Heusler Pd2ZrIn: calculated and measured properties

Band gap
- calculated, hybrid DFT (HSE06): 0.00 eV
- calculated, HSE12: 0.00 eV
- calculated, sX-LDA: 0.00 eV
- calculated, PBEsol+DMFT: 0.00 eV
- calculated, OFR2: 0.00 eV
- calculated, DFT (LDA): 0.00 eV
- calculated, DFT (PBE): 0.00 eV
- calculated, DFT (r2SCAN): 0.00 eV
- calculated, optB88-vdW: 0.00 eV
- calculated, DFT (PBEsol): 0.00 eV
- calculated, r²SCAN+D3(BJ)-ATM: 0.00 eV
- calculated, rMS-RPBEl: 0.00 eV
- calculated, TM: 0.00 eV
- calculated, revTPSS: 0.00 eV
- lab: 0 eV (Heusler, a metal, no gap)

Debye temperature
- calculated, SevenNet-l3i5 (machine-learned potential): 215.3 K
- calculated, WC: 264.1 K
- calculated, DFT (PBEsol): 253.6 K
- calculated, DFT (r2SCAN): 253.8 K
- calculated, PET-OMAD-S (machine-learned potential): 247.1 K
- lab: 221 K (polycrystal, calorimetric, T^3 term of low-temperature heat capacity in 5 kOe)
- lab: 236 K (Heusler, ceramic, calorimetric, specific heat)

Lattice constant a
- calculated, RPBE: 6.682 Å
- calculated, vdW-DF2: 6.807 Å
- calculated, DFT (PBE): 6.627 Å
- calculated, PBE0: 6.575 Å
- calculated, SCAN: 6.558 Å
- calculated, LAK: 6.707 Å
- calculated, DFT (PBEsol): 6.532 Å
- calculated, DFT (LDA): 6.475 Å
- calculated, DFT (r2SCAN): 6.581 Å
- calculated, hybrid DFT (HSE06): 6.576 Å
- calculated, B3LYP: 6.67 Å
- calculated, AM05: 6.528 Å
- calculated, BLYP: 6.739 Å
- calculated, r²SCAN+D3: 6.545 Å
- lab: 6.536 Å (polycrystal, powder XRD)
- lab: 6.553 Å (polycrystal, powder X-ray diffraction)
- lab: 6.569 Å (polycrystal, 295 K, powder X-ray diffraction)